Simulation summary

Formula	Space group	Case	experimental value	Theory	Remark	Result
HfTa4C5	C2/m	neutral Hf-on-Ta antisite (site 1 of 2), 30-atom cell	-	r²SCAN+D3(BJ)	-	density of states within about 0.4 eV of the Fermi level 0.260 states/eV per atom
WZ InP	-	-	InP (P63mc): band gap 1.42 eV (nanostructure, 300 K, photoluminescence)	HSE06@PBE	-	theoretical smallest direct gap 1.139 eV
In2SeS	P3m1	sheet, 1 layer	-	TPSS	doubtful	electron affinity 4.5 eV
CuNaO2	No. 12	-	-	HSEsol	-	theoretical widest gap near the Fermi level 2.399 eV; theoretical gap between filled and empty levels 2.399 eV
RbC8	P6/mmm	(10-10) surface, 12.8 Å film	-	DFT (PBE)	doubtful: it includes the strain energy of another functional's geometry	surface energy 2.5 J/m2
ordered Ta0.5Nb0.5Ru(100) surface	No. 10	13.5 Å thick film	-	rev-vdW-DF2	-	density of states within about 0.2 eV of the Fermi level 0.602 states/eV per atom
Sn2CuAg5	No. 6	gold-on-silver substitution (Au_Ag) (site 3 of 5), 20% Au-doped	-	DFT (PBEsol)	-	lattice constant a 5.038 Å; lattice constant b 4.727 Å; lattice constant c 5.889 Å; mean distance from the doped site to its 12 nearest neighbours 2.926 Å; change in volume per atom 0.222 %
Cr2Se2Te	No. 160	two-dimensional crystal, 1L	-	rev-vdW-DF2	-	mean distance to the nearest neighbour 2.579 Å; height between the outermost atoms 6.106 Å; lattice constant a 3.661 Å
ordered Si0.5Ge0.5(010) surface	No. 25	slab thickness 5.9 Å, H-passivated	-	HSE06@PBE	-	electron affinity 2.9 eV
MoCrCN(11-20) surface	No. 156	7.0 Å thick film	-	r2SCAN meta-GGA	doubtful	work function 4.2 eV
B6P5As	Cm	-	-	GFN1-xTB (tight binding)	-	shear modulus (Hill average) 133.8 GPa; Young's modulus (Hill average) 314.3 GPa; Poisson's ratio (Hill average) 0.174; Vickers hardness (empirical estimate) 20.21 GPa
ordered In0.5Ga0.5N(11-20) surface	No. 160	10.2 Å thick film	-	DFT (PBE)	-	surface energy 1.2 J/m2
ordered AlP0.5As0.5	No. 156	neutral phosphorus on the aluminum site (P_Al) (next to 3 As and 1 P), 36-atom host supercell	-	HSEsol	-	theoretical widest gap near the Fermi level 0.763 eV; theoretical gap between filled and empty levels 0.763 eV
1T-IrTe2	-	neutral iridium vacancy (V_Ir), 27-atom host supercell	-	DFT-LDA	-	density of states within about 0.4 eV of the Fermi level 0.593 states/eV per atom
CdNiO2	-	sheet	-	DFT (PBEsol)	-	density of states within about 0.4 eV of the Fermi level 0.746 states/eV per atom; spin polarisation near the Fermi level -69.86 %; largest spin moment on one atom 1.207 μB
rock-salt HfN	No. 225	-	-	LAK	-	density of states within about 0.4 eV of the Fermi level 0.282 states/eV per atom